Calculated properties

DFT (PBEsol) predicts that a free-standing 2D crystal of ordered WSe1.5S0.5 has a calculated maximum gap around the Fermi energy of 1.693 eV and a calculated gap between the highest occupied and lowest unoccupied levels of 1.693 eV.
PBEsol+D3(BJ) gives Sb substituting for Se (site 3 of 3) in ordered CdSe0.5Te0.5 in Cm, #8 (dopant: Sb, 11.1%) a calculated maximum gap around the Fermi energy of 0.526 eV and a calculated gap between the highest occupied and lowest unoccupied levels of 0.000 eV.
HSE03 gives a neutral N-site vacancy in AlBNP in P3m1, #156 ((0001) biaxial strain ε = -1% (indexed on the ordered crystal's axes), 36 atoms per cell) (remark: doubtful) a calculated maximum gap around the Fermi energy of 0.701 eV, a cell spin magnetic moment of 0.250 μ_B and a largest atomic spin magnetic moment of 0.046 μ_B.
r2SCAN0 predicts that neutral interstitial N in N2OTi2 in Cmc21, #36 (30-atom simulation cell) (remark: doubtful) has a calculated maximum gap around the Fermi energy of 2.654 eV.
r2SCAN+D3(BJ) predicts that Se substituting for Te (site 1 of 4) in Cd3HgTe4 in R3m (1 in 16) has a calculated maximum gap around the Fermi energy of 0.519 eV and a calculated gap between the highest occupied and lowest unoccupied levels of 0.519 eV. In experiments on Cd0.75Hg0.25Te (alloy, F-43m), the optical gap is 1.15 eV (film, electrodeposited as x = 0.72, annealed at 300 C with Hg loss, optical absorption).
HSE06@PBE predicts that a neutral Bi antisite on the Sb site in a sheet of Bi4Sb2Te9 (30-atom simulation cell) has a calculated maximum gap around the Fermi energy of 1.284 eV and a calculated gap between the highest occupied and lowest unoccupied levels of 1.284 eV.
HSE06@PBE gives Te substituting for Se (next to 1 Bi and 2 Sb) in BiI2SbSe2 in Pmn21, #31 (site fraction 1/8) a calculated maximum gap around the Fermi energy of 1.795 eV and a calculated gap between the highest occupied and lowest unoccupied levels of 1.795 eV.
DFT (r2SCAN) predicts that sulfur in P3221, #154 has a calculated maximum gap around the Fermi energy of 2.814 eV and a calculated gap between the highest occupied and lowest unoccupied levels of 2.814 eV. As measured, S (Fddd) has a band gap of 2.65 eV (298 K).
HSE06@PBE predicts that potassium hexafluoroplatinate(IV) in P-3m1, #164 has a calculated maximum gap around the Fermi energy of 4.849 eV and a calculated gap between the highest occupied and lowest unoccupied levels of 4.849 eV.
HSE06@PBE gives Ga2PAs in R3m a calculated maximum gap around the Fermi energy of 1.845 eV and a calculated gap between the highest occupied and lowest unoccupied levels of 1.845 eV. When Ga2PAs (alloy, F-43m) is measured, the band gap is 2.0 eV (300 K).
DFT-LDA predicts that neutral interstitial Cu in wurtzite aluminum arsenide in P63mc, #186 (36-atom simulation cell) has a calculated maximum gap around the Fermi energy of 0.817 eV and a calculated gap between the highest occupied and lowest unoccupied levels of 0.000 eV. Measurements on undoped AlAs (F-43m) find a band gap of 2.16 eV (298 K).
DFT (PBEsol) gives P substituting for O (site 1 of 2) in sodium peroxide in P31m, #157 (site fraction 1/18) a calculated maximum gap around the Fermi energy of 0.873 eV and a calculated gap between the highest occupied and lowest unoccupied levels of 0.000 eV.